HSE06 predicts that monoclinic Be2Si2AsP3 (space group C2, monoclinic) has a calculated Eg^dir of 1.79 eV.

HSEsol predicts that chalcopyrite AgGaTe2 has a calculated Eg^dir of 1.21 eV, a theoretical density of 6.06 g/cm^3 and a formation energy with respect to competing phases of -54 meV/atom. Experimentally, it has a band gap of 1.32 eV (chalcopyrite, 298 K, direct) and a density of 6.05 g/cm³ (chalcopyrite, X-ray).

HSE06 gives tetragonal KCaBi (space group P4/nmm, tetragonal) a calculated Eg^dir of 1.53 eV, a theoretical density of 3.87 g/cm^3 and a formation energy with respect to competing phases of -61 meV/atom.

HSE06 predicts that tetragonal LiGdCl4 (space group I4_1/a, tetragonal) has a calculated Eg^dir of 5.82 eV and a calculated band gap with SOC of 5.61 eV.

HSE06 predicts that monoclinic BiO2 (space group C2/c, monoclinic) has a calculated Eg^dir of 2.42 eV. Experiment gives BiO2 (C2/c) an optical gap of 2.0 eV (at an unstated temperature).

HSE06 predicts that orthorhombic perovskite LaGaO3 has a calculated Eg^dir of 5.59 eV. In experiments on LaGaO3 (Pnma), the band gap is 4.4 eV (orthorhombic perovskite).

HSE06 gives monoclinic MgZn2(AsO4)2 (space group P2_1/c, monoclinic) a calculated Eg^dir of 5.01 eV and a calculated band gap with SOC of 4.89 eV.

r2SCAN+U+rVV10 predicts that ilmenite-type NaMnCl3 has a calculated Eg^dir of 4.52 eV.

HSE06 gives cubic Zr3SnO8 (space group P-43m, cubic) a calculated Eg^dir of 5.87 eV, a calculated band gap with SOC of 5.82 eV, a theoretical density of 6.47 g/cm^3 and a formation energy with respect to competing phases of 55 meV/atom.

LAK predicts that Cd2OTe (space group I-42d) has a calculated Eg^dir of 0.22 eV.

HSE06 predicts that tetragonal SrSm2Al2O7 (space group I4/mmm, tetragonal) (remark: 4f levels left out) has a calculated Eg^dir of 5.41 eV and a calculated band gap with SOC of 5.05 eV.

HSE06 gives orthorhombic CdZn4Se4S (space group Imm2, orthorhombic) a calculated Eg^dir of 2.24 eV, a theoretical density of 5.08 g/cm^3 and a formation energy with respect to competing phases of 13 meV/atom.

HSE06+D3 gives trigonal CaI2 (space group P-3m1, trigonal) a calculated Eg^dir of 5.24 eV, a calculated band gap with SOC of 4.06 eV, a theoretical density of 4.27 g/cm^3 and a formation energy with respect to competing phases of -694 meV/atom. In experiments on it, the band gap is 6.0 eV and the density is 3.96 g/cm³ (288 to 298 K).

HSE06 gives rhombohedral KSmS2 (space group R-3m, rhombohedral) (remark: 4f levels left out) a calculated Eg^dir of 3.80 eV and a calculated band gap with SOC of 3.13 eV.

r2SCAN+rVV10 gives rhombohedral Al2(CN2)3 (space group R-3c, rhombohedral) a calculated Eg^dir of 3.41 eV.

HSE06 predicts that cubic Mg2Ge3O8 (space group P4_332, cubic) has a calculated Eg^dir of 5.40 eV.